## Bi1 Na1 S2 (R$\bar{3}$m, rhombohedral)
LDA results
volume: 23.0 A^3/atom

## Ga1 Li1 Mg6 O8 (P4/mmm, tetragonal), -2% uniaxial strain along [110]
CHGNet 0.3.0 (machine-learned potential) results
volume: 9.5 A^3/atom

## Fe1 Si1 (Pm$\bar{3}$m, cubic)
PBE results
volume: 10.5 A^3/atom

## Cr1 Hf1 N2 (P$\bar{6}$m2, hexagonal)
PBEsol results
volume: 9.8 A^3/atom

## As1 Li2 O6 Ta1 (R3, rhombohedral), -1.2% biaxial strain in the (0001) plane
PBE results
volume: 9.7 A^3/atom

## Al2 As1 Ga4 P5 (Pmm2, orthorhombic), at 1 GPa
GFN1-xTB (tight binding) results
volume: 21.9 A^3/atom

## Ga4 Na1 (I4/mmm, tetragonal), -1.2% biaxial strain in the (001) plane
MACE-MPA-0 (machine-learned potential) results
volume: 20.6 A^3/atom
experimental value: unstrained Ga4 Na1 (I4/mmm): volume 19.96 Å³/atom (diffraction)

## Cu1 O4 Se1 (Cmcm, orthorhombic)
PBE results
volume: 12.7 A^3/atom

## CrCo2 (I4/mmm)
PET-OMat-S (machine-learned potential) results
volume: 10.7 A^3/atom

## Se1 Sn1 (Pm$\bar{3}$m, cubic)
PBE results
volume: 24.7 A^3/atom
experimental value: Se1 Sn1 (Fm-3m): volume 27.27 Å³/atom (diffraction)

## NaFeO2 (C2/m), -1% biaxial strain in the (001) plane
CHGNet 0.3.0+D3(BJ) (machine-learned potential) results
remark: doubtful
volume: 10.4 A^3/atom
experimental value: unstrained NaFeO2 (Pna21): volume 13.60 Å³/atom (diffraction)

## cubic double perovskite Ba$_{2}$BiSbO$_{6}$
PET-OMat-S+D3(BJ) (machine-learned potential) results
volume: 16.0 A^3/atom
experimental value: volume 15.79 Å³/atom (diffraction)

## cubic ZnS, +0.5% biaxial strain in the (111) plane
PBEsol results
volume: 19.4 A^3/atom
experimental value: unstrained ZnS (F-43m): volume 19.09 Å³/atom (diffraction)

## ordered ZnS$_{0.5}$Se$_{0.5}$ (P$\bar{4}$m2, tetragonal), +0.75% biaxial strain in the (001) plane
PBEsol results
volume: 20.8 A^3/atom

## As1 Ba1 Cl1 Mn1 (Cm, monoclinic), +2.4% biaxial strain in the (001) plane
rev-vdW-DF2 results
volume: 29.7 A^3/atom

## As1 Ga1 P1 Tl1 (Pmm2, orthorhombic)
MACE-MPA-0 (machine-learned potential) results
volume: 25.7 A^3/atom

## F8 Na3 Pa1 (I4/mmm, tetragonal), +1.2% uniaxial strain along [001]
r²SCAN results
volume: 13.4 A^3/atom
experimental value: unstrained F8 Na3 Pa1 (I4/mmm): volume 13.38 Å³/atom (100 K, diffraction)

## Ga2 La1 Pt3 (P6/mmm, hexagonal), +3% biaxial strain in the (0001) plane
WC results
volume: 18.8 A^3/atom

## As2 Ga3 P1 (Imm2, orthorhombic)
PET-OMat-S (machine-learned potential) results
volume: 22.8 A^3/atom

## Nb1 O4 Ti1 (I4$_{1}$/a, tetragonal)
PBEsol results
volume: 10.1 A^3/atom

## As2 Cd2 Sr1 (P$\bar{3}$m1, trigonal)
PBE results
volume: 26.4 A^3/atom

## O5 W1 Zr1 (C2, monoclinic), C2 order
PBE results
volume: 14.7 A^3/atom

## Cr1 Hf1 N4 Ti2 (Pmmm, orthorhombic)
MACE-MPA-0 (machine-learned potential) results
volume: 9.8 A^3/atom

## Mo1 S2 Se2 W1 (P3m1, trigonal), at 0.5 GPa
GFN1-xTB (tight binding) results
volume: 18.0 A^3/atom